Simulation summary

crystal & symmetry & system & experiment & theory & remark & result \\
\hline
AuCu3-type ScIn₃ & - & -1.5% biaxial strain parallel to (111), zero out-of-plane strain & - & PBEsol & - & strain energy Es 5.161 meV atom⁻¹; avg. in-plane stress (+ = tension) -2.484 GPa \\
As1 Ga1 In1 Sb1 & Pmm2 & - & - & LDA & doubtful: it includes the strain energy of another functional's geometry & formation enthalpy -0.12 eV atom⁻¹ \\
Au4 In7 Sb1 & Amm2 & - & - & LDA & - & V/N 22.9 Å³ per atom \\
Ge2 Mg1 O7 Sr2 & P4̄2₁m & -0.5% axial strain in the [001] direction & - & PBEsol & - & me* 0.40 m₀ \\
MgSnO2 & Pm & - & - & r2SCAN+D3(BJ) & - & V/N 17.0 Å³ per atom \\
antifluorite Mg2Ge & Fm-3m & at 2 GPa & Mg2Ge (Fm-3m) at ambient pressure: smallest direct gap 1.64 eV & HSE06 & - & theoretical smallest direct gap 2.043 eV \\
Au1 Cl4 In1 & C2/m & pressure: 0.5 GPa & - & PBE+D3(BJ) & doubtful & hole conductivity effective mass (directional harmonic mean) 3.215 m₀ \\
Cd1 Hg1 Te2 & P3m1 & under biaxial strain of +1.5% in the (0001) plane & - & LDA & - & strain energy Es 3.712 meV atom⁻¹; avg. in-plane stress (+ = tension) 1.149 GPa \\
S3 Sb2 Sc2 Se1 Te2 & - & freestanding sheet & - & HSE06 & doubtful & ionization energy 6.48 eV \\
Al1 Na1 Si1 & P4/nmm & under biaxial strain of +1% in the (110) plane & - & PBE & - & relative change in the (110) interplanar spacing -0.720 % \\
Al3 In1 O6 & Cm & under biaxial strain of +2.4% in the (010) plane & - & r2SCAN & - & strain energy Es 13.44 meV atom⁻¹; avg. in-plane stress (+ = tension) 8.598 GPa \\
C1 Li2 O3 & P6₃/mmc & - & C1 Li2 O3 (C2/c): volume 9.74 Å³/atom (diffraction) & r2SCAN & - & V/N 9.4 Å³ per atom \\